Computed values

Task: estimate the r2SCAN result for tetragonal Bi$_{2}$NdO$_{4}$Br [P4/mmm] (evaluated at temperature T = 300 K).
Answer: cubic forces at classical thermal displacements percent of harmonic 16, four phonon percent of heat carrying phonons scattering 14 and tunnelling percent of conductivity 3

Experimentally, RhU2C2 (I4/mmm) has a band gap of 0 eV (a metal, no gap).
Q: What does r2SCAN give for RhU2C2 [I4/mmm, tetragonal]?
A: The theoretical band gap is 0.00 eV.

Q: What does HSE06 + SOC give for orthorhombic Sr$_{4}$AsNTe [Cmcm]?
A: The undoped Seebeck coefficient (600 K) is -252 μV/K and the undoped Seebeck coefficient (900 K) is -172 μV/K.

Task: estimate the r2SCAN result for PbFCl-type zirconium oxysulfide (evaluated at temperature T = 300 K).
Answer: lattice thermal conductivity 16 W/(m K), isotopically pure lattice thermal conductivity 17 W/(m K), lattice thermal conductivity in 100 nm grains 11 W/(m K), lattice thermal diffusivity 6.6 mm²/s, isochoric heat capacity 2.45 MJ/(m³ K) and heat capacity weighted anharmonic linewidth percent of frequency 0.94

Task: estimate the r2SCAN result for orthorhombic RhGaMgO$_{4}$ [Imma].
Answer: isochoric specific heat at 298 K 0.483 J/(g K)

Task: estimate the r2SCAN+rVV10 result for chalcopyrite In$_{0.5}$Al$_{0.5}$As [I-42d].
Answer: mean on site force constant (In) 136 N/m, mean on site force constant (Al) 158 N/m and mean on site force constant (As) 166 N/m

Q: What does r2SCAN+U give for rhombohedral Mo$_{7}$La$_{7}$O$_{30}$ [R-3]?
A: The highest mode slope is 2.6 cm-1/GPa, the highest mode Gruneisen parameter is 0.34, the least Gruneisen parameter of modes from 50 cm-1 is 0.12 and the bulk modulus is 113 GPa.

Q: What does r2SCAN + SOC give for electrons in SrTiSiO5 [C2/c]?
A: The highest power factor over relaxation time (300 K) is 23 ×10¹⁰ W/(m K² s), the highest power factor over relaxation time (600 K) is 39 ×10¹⁰ W/(m K² s) and the highest power factor over relaxation time (900 K) is 49 ×10¹⁰ W/(m K² s).

Q: What does r2SCAN + SOC give for holes in monoclinic InAsTe$_{3}$ [P2$_{1}$/m] (remark: The undoped crystal's own electrons and holes change the coefficient by 10 μV/K or more up to 10²⁰ per cm³ at 300 K, up to 10²¹ at 600 K and up to 10²¹ at 900 K, and the second set's often at heavier doping and lower temperature too. Those values, of which some even have their sign reversed, hang on the overlap, and on giving electrons and holes the same relaxation time. r2SCAN can close a real gap. HSE06 gives these bands a gap of 0.09 eV)?
A: The highest power factor over relaxation time (300 K) is 18 ×10¹⁰ W/(m K² s), the highest power factor over relaxation time (600 K) is 31 ×10¹⁰ W/(m K² s) and the highest power factor over relaxation time (900 K) is 33 ×10¹⁰ W/(m K² s).

Q: What does r2SCAN give for monoclinic ordered CaSe$_{0.2}$S$_{0.8}$ [C2/m]?
A: The energy above hull is 6 meV/atom, the cohesive energy is 4.90 eV/atom and the density is 2.86 g/cm³.

Task: estimate the r2SCAN + SOC result for CB electrons in InScF6 [R-3, rhombohedral].
Answer: Seebeck coefficient at 600 K (doping 1e+18 per cm³) -547 μV/K, Seebeck coefficient at 600 K (doping 1e+19 per cm³) -351 μV/K, Seebeck coefficient at 600 K (doping 1e+20 per cm³) -174 μV/K and Seebeck coefficient at 600 K (doping 1e+21 per cm³) -97 μV/K

Q: What does r2SCAN give for LBO (lithium triborate) (remark: signs depend on the cell's orientation)?
A: The piezoelectric strain coefficient (d15) is 2.8 pC/N, the piezoelectric strain coefficient (d24) is 0.3 pC/N, the piezoelectric strain coefficient (d31) is 3.1 pC/N, the piezoelectric strain coefficient (d32) is -4.7 pC/N and the piezoelectric strain coefficient (d33) is 3.6 pC/N.